Computed values

| compound | space group | case | experiment | functional | remark | E_form [eV per atom] |
|---|---|---|---|---|---|---|
| BiTaS2Se2 | Cm, No. 8 | - | - | rVV10 | doubtful: it includes the strain energy of another functional's geometry | -0.50 |
| Hf3TiMo2N6 | P-62m | - | - | rSCAN | doubtful: it includes the strain energy of another functional's geometry | -1.36 |
| ordered In0.5Al0.5N | I-42d, No. 122 | - | - | DFT-r2SCAN | doubtful: it includes the strain energy of another functional's geometry | -0.87 |
| ordered WTe1.25Se0.75 | - | atomically thin sheet | - | DFT-PBE | doubtful: it includes the strain energy of another functional's geometry | -0.24 |
| TiAl (titanium monoaluminide) | Pmmm, No. 47 | - | TiAl (P4/mmm): formation enthalpy = -72.81 kJ/mol | MACE-MPA-0 (machine-learned potential) | - | -0.20 |
| Ca2Au2Pb | P4/mbm | - | - | PBE+D3 | doubtful: it includes the strain energy of another functional's geometry | -0.71 |
| Al4PSbAs2 | Cm, No. 8 | - | - | PET-MAD-S 1.6 (machine-learned potential) | - | -0.51 |
| TiIrSi2 | Pmc21 | - | - | DFT-PBEsol | - | -0.58 |